First-principles data

compound, symmetry, case, theory, computed smallest direct gap [eV], measured
columbite TiO2, -, -, r2SCAN, 3.045, "TiO2 (anatase, I41/amd): smallest direct gap = 3.5 eV"
rock-salt LiI, -, uniaxial strain ε = +2% along [001], PBE, 3.967, unstrained LiI (Fm-3m): band gap = 6.0 eV
zinc-blende AlP, F-43m, -1% uniaxial strain along [111], PBEsol, 3.097, unstrained AlP (F-43m): smallest direct gap = 3.6 eV (298 K)
tetragonal K1 Li1 Se1, "P4/nmm, tetragonal", -, HSE06, 3.698, -
orthorhombic Ga2 N1 P1, "Pmc2_1, orthorhombic", -, HSE03, 0.928, -
zinc-blende CdS, -, "under biaxial strain of -3.6% in the (001) plane, other dimensions fixed", HSE06@PBE, 2.160, "unstrained CdS (zincblende, F-43m): band gap = 2.4 eV (300 K, direct)"
tetragonal YPO4, -, lattice parameters set to LuPO4 values, PBEsol, 6.307, "unstrained YPO4 (I41/amd): optical gap = 8.55 eV (powder, 7 K, exciton peak in VUV luminescence excitation spectrum)"
AlBAs2, R3m, -, HSE06, 1.335, -
hexagonal La2O2S, -, at 8 GPa, HSE06@PBE, 5.002, -
tetragonal Al1 N2 Sc1, "P-4m2, tetragonal", lattice parameters set to GaAlN2 values, MS2, 3.157, -
trigonal Al1 B1 P2, "P3m1, trigonal", (11-20) in-plane biaxial strain of +1%, GW (G0W0 from PBE), 1.971, -
β-Li3N, -, -, PBEsol, 2.129, -
trigonal Al2 O7 Rb2 Sb2, "P-3m1, trigonal", -, r2SCAN+rVV10, 3.989, -
tetragonal Li1 N2 P1, "I-42d, tetragonal", +2% axial strain along [100] at fixed cross-section, HSE06@PBE, 6.018, -
rock-salt PbSe, Fm-3m, +4.5% uniaxial strain along [001], GW (G0W0 from PBEsol), 0.646, "unstrained PbSe (rocksalt, Fm-3m): smallest direct gap = 0.29 eV (300 K)"
zinc-blende SiGe, F-43m, -0.5% biaxial strain in the (001) plane, GW (G0W0 from PBE), 2.621, -
zinc-blende BP, F-43m, +0.75% biaxial strain in the (110) plane, GFN1-xTB (tight binding), 3.065, "BP (F-43m): smallest direct gap = 4.25 eV (film, photo- and electroreflectance)"
half-Heusler TiNiSn, "F-43m, cubic", -, LDA, 1.199, -
HfNiSn half-Heusler, -, "under biaxial strain of +3.6% in the (001) plane, other dimensions fixed", HSE06, 1.319, -
MgZnTe2, P-4m2, -1.5% biaxial strain in the (001) plane, PBE, 1.535, -
rhombohedral Cl2 I1 Rb1, "R-3m, rhombohedral", lattice parameters set to CsICl2 values, GW (G0W0 from PBE), 4.782, -
Sc2O3, P-3m1, -, HSE06, 5.684, Sc2O3 (Ia-3): band gap = 5.7 eV
rhombohedral C2 Si1 Zr1, "R3m, rhombohedral", +2.25% axial strain along [0001] at fixed cross-section, HSE06@PBE, 1.731, -
ceria (CeO2), "Fm-3m, cubic", at 10 GPa, LDA, 2.204, "CeO2 (cubic fluorite, Fm-3m) at ambient pressure: smallest direct gap = 3.27 eV (powder, UV-vis absorption)"